DFT results

According to r2SCAN meta-GGA, Al$_2$NP (#26) (remark: without LO-TO splitting) has a highest optical phonon frequency at Γ of 673 cm⁻¹.
At the rVV10 level, δ-GaSe (-1% uniaxial strain along [1-100]) (remark: without LO-TO splitting) shows a highest optical phonon frequency at Γ of 289 cm⁻¹. As measured, unstrained GaSe (ε, P-6m2) has a highest zone-centre phonon of 307.8 cm⁻¹ (single crystal, 298 K, A1', highest Raman-active mode, Raman scattering).
At the DFT (PBEsol) level, K$_2$NaVO$_8$ (#121) (remark: without LO-TO splitting) shows a highest optical phonon frequency at Γ of 953 cm⁻¹.
At the HISS level, Al$_3$N$_2$As (#119) (on the lattice of Al3N2P) (remark: without LO-TO splitting) shows a highest optical phonon frequency at Γ of 711 cm⁻¹.
At the PET-MAD-S 1.6 (machine-learned potential) level, Al$_5$P$_3$BiSb (#160) (+5.4% shear strain between [1-100] and [0001]) (remark: without LO-TO splitting) shows a highest optical phonon frequency at Γ of 448 cm⁻¹.
According to r2SCAN meta-GGA, TiIrRhIn (I-4m2) (+1% biaxial strain in the (001) plane) (remark: without LO-TO splitting) has a highest optical phonon frequency at Γ of 233 cm⁻¹.
According to DFT (PBEsol), sulvanite Cu$_3$NbS$_4$ (#215) (remark: without LO-TO splitting) has a highest optical phonon frequency at Γ of 433 cm⁻¹. As measured, it has a highest zone-centre phonon of 440 cm⁻¹ (infrared reflectivity).
According to DFT (PBEsol), K$_3$PS$_4$ (#217) (remark: without LO-TO splitting) has a highest optical phonon frequency at Γ of 508 cm⁻¹.
According to DFT (PBEsol), Pb2Hg2Se3Te (P3m1) (remark: without LO-TO splitting) has a highest optical phonon frequency at Γ of 153 cm⁻¹.
At the DFT (PBEsol) level, ordered Hf$_{0.5}$Ti$_{0.5}$O$_2$ (#109) (+3.6% uniaxial strain along [001], other dimensions held) (remark: without LO-TO splitting) shows a highest optical phonon frequency at Γ of 765 cm⁻¹.
At the r2SCAN meta-GGA level, Sc4GaN5 (Immm) (remark: without LO-TO splitting) shows a highest optical phonon frequency at Γ of 677 cm⁻¹.
At the HSE06 hybrid DFT level, ZnCd4S2Se3 (R3m) (+2% biaxial strain in the (0001) plane, other dimensions held) (remark: without LO-TO splitting) shows a highest optical phonon frequency at Γ of 285 cm⁻¹.
At the HSE06 hybrid DFT level, RhPt$_2$Sn (#123) (remark: without LO-TO splitting) shows a highest optical phonon frequency at Γ of 210 cm⁻¹.
At the SevenNet-l3i5+D3(BJ) (machine-learned potential) level, ordered Rb$_{0.6}$K$_{0.4}$I (#71) (remark: without LO-TO splitting) shows a highest optical phonon frequency at Γ of 150 cm⁻¹.
According to rVV10, GeSb4Se7 (P-3m1) (+1.5% shear strain between [1-100] and [0001]) (remark: without LO-TO splitting) has a highest optical phonon frequency at Γ of 194 cm⁻¹.
At the vdW-DF2 level, RbOsF6 (R-3m) (remark: without LO-TO splitting) shows a highest optical phonon frequency at Γ of 620 cm⁻¹.
According to rev-vdW-DF2, CS$_2$ (#205) (remark: without LO-TO splitting) has a highest optical phonon frequency at Γ of 1491 cm⁻¹. When CS2 (Cmce) is measured, the highest zone-centre phonon is 1530 cm⁻¹ (ATR infrared).
According to r2SCAN+D3(BJ), Sn$_2$GeSSe$_5$ (#156) (+1.8% shear strain between [11-20] and [1-100]) (remark: without LO-TO splitting) has a highest optical phonon frequency at Γ of 327 cm⁻¹.
At the EAM (force field) level, TiAg (#51) (remark: without LO-TO splitting) shows a highest optical phonon frequency at Γ of 244 cm⁻¹.
At the PET-OMat-S (machine-learned potential) level, HP-clinoenstatite MgSiO$_3$ (-0.75% biaxial strain in the (001) plane) (remark: without LO-TO splitting) shows a highest optical phonon frequency at Γ of 1033 cm⁻¹. In experiments on unstrained MgSiO3 (R-3), the highest zone-centre phonon is 802 cm⁻¹ (powder, 293 K, Raman spectroscopy).
According to DFT (PBEsol), In$_2$Al$_2$N$_3$As (#35) (remark: without LO-TO splitting) has a highest optical phonon frequency at Γ of 608 cm⁻¹.
At the DFT (PBEsol) level, Mg2Cd3Te5 (R3m) (-2% biaxial strain in the (10-10) plane) (remark: without LO-TO splitting) shows a highest optical phonon frequency at Γ of 276 cm⁻¹.
According to PET-OMat-S (machine-learned potential), Nb3As (Pm-3n) (remark: without LO-TO splitting) has a highest optical phonon frequency at Γ of 243 cm⁻¹.
At the r2SCAN+D3(BJ) level, TiTe3 (P21/m) (remark: without LO-TO splitting) shows a highest optical phonon frequency at Γ of 258 cm⁻¹.